Computed values

Na2CdSiO4 (I-4) was studied in HSE06, where its theoretical band gap equals 4.11 eV. Within HSE06, trigonal potassium mercury indium chloride (KHgInCl6) (P-31c, no. 163) is found to have a theoretical band gap of 4.18 eV. In the lab, EuCd2P2 (P-3m1) shows a band gap of 1.23 eV (4 K, infrared transmission edge). Within HSE06, trigonal europium cadmium phosphide (EuCd2P2) (P-3m1, no. 164) is found to have a theoretical band gap of 0.93 eV. monoclinic lutetium titanium oxide (Lu2Ti4O11) (C2/c, no. 15) was studied in HSE06, where its theoretical band gap equals 4.81 eV. hexagonal ScNi2Ga3 intermetallic (P6/mmm, no. 191) was studied in r2SCAN, where its theoretical band gap equals 0.00 eV. triclinic C15H12N4OS (P-1, no. 2) was studied in r²SCAN+rVV10, where its theoretical band gap equals 2.85 eV. Within HSE06, monoclinic Bi2Cs3P3S12 (P2_1/c, no. 14) is found to have a theoretical band gap of 2.80 eV. orthorhombic LaZn2Al4 intermetallic (Cmmm, no. 65) was studied in r2SCAN, where its theoretical band gap equals 0.00 eV. Within HSE06, monoclinic C10H2F4 (P2_1/c, no. 14) is found to have a theoretical band gap of 3.72 eV. Within r2SCAN, cubic La4IrIn intermetallic (F-43m, no. 216) is found to have a theoretical band gap of 0.00 eV. monoclinic CrAcSbO6 (Cc, no. 9) was studied in HSE06, where its theoretical band gap equals 2.81 eV. Within HSE06, trigonal calcium actinium rhenium oxide (CaAcReO6) (P312, no. 149) is found to have a theoretical band gap of 3.40 eV. Within HSE06, trigonal lithium strontium calcium antimonide (Li2SrCaSb2) (P-3m1, no. 164) is found to have a theoretical band gap of 0.98 eV. Within r2SCAN, trigonal europium magnesium iron hydride (EuMg2FeH8) (P-3m1, no. 164) is found to have a theoretical band gap of 0.00 eV. Within HSE06, monoclinic sodium lead protactinium chloride (Na2PbPaCl8) (P2/m, no. 10) is found to have a theoretical band gap of 3.38 eV. tetragonal thallium vanadium fluoride (Tl2VF4) (I4/mmm, no. 139) was studied in HSE06, where its theoretical band gap equals 1.61 eV.